NaCl-type NdN / r2SCAN / maximum atom-resolved spin moment: 2.715 Bohr magnetons [expt.: ordered moment = 2.69 μB (for Nd, by neutron diffraction, on a powder)]
FeSi-type OsSi (space group P2₁3), (001) face, 7.1 Å thick / PBE (remark: doubtful: it includes the strain energy of another functional's geometry) / surface energy γ: 2.52 J/m²
1T-PtSe₂ (space group P3̄m1), 2D form, 1L / LDA (remark: doubtful: it includes the strain energy of another functional's geometry) / formation enthalpy: -0.31 eV per atom
trigonal Cd₂SeTe (space group P3m1) / PET-OMAD-S+D3(BJ) (machine-learned potential) / atomic volume: 30.0 A^3/atom
rhombohedral InAlSb₂ (space group R3m), (112̄0) face, 4.5 Å thick / PET-MAD-S 1.6 (machine-learned potential) / surface energy γ: 0.46 J/m²
tetragonal AlTaO₄ (space group I4₁md), (110) face, 9.2 Å thick / rSCAN / E_vac − E_VBM: 8.41 eV
Rb3BrI2 (space group P4/mmm), (110) surface, 6.0 Å film / vdW-DF-C09 (remark: doubtful: it includes the strain energy of another functional's geometry) / surface energy γ: 0.30 J/m²
monoclinic Na₂Ag₄S₃ (space group C2/m) / r2SCAN / Na–neighbour distance averaged over the 13 closest atoms: 3.272 Å
orthorhombic InI (space group Cmcm), (001) face, 9.3 Å thick / PBE / E_vac − E_VBM: 5.23 eV
TlAlPAs (space group P3m1), (11-20) surface, 4.1 Å film / MACE-MPA-0 (machine-learned potential) / surface energy γ: 0.41 J/m²
corundum-type In₂S₃, In-site Hg, 1/12 substitution / PW91 (remark: doubtful) / computed maximum gap around the Fermi energy: 0.511 eV [expt.: undoped In2S3 (I41/amd): band gap = 2.12 eV (powder, optical characterisation)]
monoclinic Pt₆NiPdSi₈ (space group Cm) / r2SCAN+rVV10 / DOS within ~0.4 eV of EF: 0.236 states/eV per atom
orthorhombic GeSiO₄ (space group Cmmm), (010) face, 6.1 Å thick / rigid-ion Morse (force field) / surface energy γ: 1.68 J/m²
In2GaAs2Sb (space group P3m1), Hg substituting for Ga, 1 in 4 / r2SCAN+D4 / DOS within ~0.4 eV of EF: 0.135 states/eV per atom
hexagonal antiperovskite Ba₃NSb / HSE06 / computed direct band gap: 1.487 eV
orthorhombic Tl₄SeS₃ (space group Fmm2) / r2SCAN / S–neighbour distance averaged over the 2 closest atoms: 2.578 Å
rhombohedral Pb₄SnSe₃Te₂ (space group R3m), (112̄0) face, 8.9 Å thick / PBE / average distance from each atom to its closest neighbor: 2.922 Å / extent of the slab's atomic coordinates along the surface normal: 7.305 Å / minimum nearest-neighbour distance: 2.766 Å
orthorhombic GeSi₅ (space group Imm2), (100) face, 7.7 Å film with H-terminated surfaces / WC / CBM depth below vacuum: 3.54 eV
InBi (space group P63/mmc), (10-10) surface, 7.2 Å film / PET-MAD-S 1.6 (machine-learned potential) / surface energy γ: 0.26 J/m²
γ-AlH₃, (010) face, 7.3 Å thick / PBEsol (remark: doubtful: the cells may differ in a second way, such as a distortion that only some of them made, so their differences needn't come from the stated change) / E_vac − E_VBM: 7.00 eV
TiSiC2 (space group R3m), under -1% of biaxial strain in the (0001) plane (on the ordered crystal's own axes) / HSE06 / computed maximum gap around the Fermi energy: 2.152 eV / computed electronic gap between occupied and empty levels: 2.152 eV
cubic NbC, neutral missing Nb atom, C-rich limit, 54-atom supercell / PBEsol (remark: doubtful) / ΔEf: 3.43 eV
rhombohedral B₃N₂P (space group R32), N-site O (site 2 of 2), 1/12 substitution / PBE+D3 (remark: doubtful: it includes the strain energy of another functional's geometry) / substitutional energy: 0.05 eV
tetragonal SnSiC₂ (space group P4̄m2), neutral missing Sn atom, 32-atom cell, chemical potentials of the pure elements / MACE-MPA-0 (machine-learned potential) / ΔEf: 2.37 eV
rhombohedral CoNiTi₂O₆ (space group R3), Co-site Fe, 1/4 substitution / PBE / a-axis lattice constant: 5.073 Å / lattice parameter c: 13.91 Å / ⟨d⟩ from the doped site to its 6 NNs: 2.088 Å / volumetric strain based on volume per atom: 0.138 %
Zr3Ta2C5 (space group R-3m), N substituting for C (site 3 of 3), 20% N / WC / DOS within ~0.4 eV of EF: 0.274 states/eV per atom
orthorhombic WMoN₂ (space group Imm2) / PBEsol / formation enthalpy: -0.43 eV per atom
InGaO3 (space group R3c), Ge substituting for Ga, 1 in 8 / PW91 / computed maximum gap around the Fermi energy: 1.535 eV / computed electronic gap between occupied and empty levels: 0.000 eV [expt.: undoped InGaO3 (β-Ga2O3 type, C2/m): band gap = 3.3 eV (approximate)]
rhombohedral Sc₂Se₂Te (space group R3m), 2D form, 3-layer / r2SCAN+rVV10 (remark: doubtful) / E_vac − E_VBM: 5.74 eV
Ge2Si5 (space group Cm), neutral Ge vacancy (site 4 of 4), 42-atom cell, Si-rich / MACE-MPA-0 (machine-learned potential) (remark: doubtful) / ΔEf: 2.67 eV
TaZrS4 (space group P2/m), sheet, 4 layers / PBE+D3(BJ) / WF: 5.24 eV
rhombohedral Al₂O₃ (space group R3m), (112̄0) face, 7.6 Å thick / PBE / CBM depth below vacuum: 3.54 eV [expt.: Al2O3 (phase not stated): electron affinity = 1.92 eV]